Simulation summary

[GGA-PBEsol] K2TeI6 (No. 225): theoretical direct band gap = 1.454 eV
[GGA-PBEsol] InGa3Al2N6 (No. 8), under uniaxial strain of -1% in the [010] direction (remark: doubtful): hole conductivity effective mass (directional harmonic mean) = 0.589 m₀
[rev-vdW-DF2] Tl4Ga4SSe7 (No. 6), (001) in-plane biaxial strain of +2%: a-axis length = 6.990 Å, unit-cell edge length b = 4.009 Å, unit cell dimension c = 16.05 Å, crystal density = 6.208 g/cm3, mean distance to the closest neighbouring atom = 2.553 Å, minimum distance from S to its nearest neighbors = 2.627 Å
[CHGNet 0.3.0 (machine-learned potential)] HfVGeO6 (No. 156), at a pressure of 10 GPa: cell volume per atom = 9.5 A^3/atom
[PBE+SOC] ordered Hf0.25Ti0.75Si2 (No. 25): DOS within ~0.4 eV of EF = 0.269 states/eV per atom
[SevenNet-l3i5 (machine-learned potential)] HfMoC2 (No. 166): cell volume per atom = 11.4 A^3/atom
[RPBE] CsBa2PCl2 (P-6m2) (remark: doubtful): hole conductivity effective mass (directional harmonic mean) = 3.039 m₀
[PET-MAD-S 1.6 (machine-learned potential)] NiAs-type SnCu (No. 194), under uniaxial strain of -0.5% in the [0001] direction: cell volume per atom = 18.6 A^3/atom; vs measured: unstrained SnCu (P63/mmc): volume = 19.33 Å³/atom (diffraction)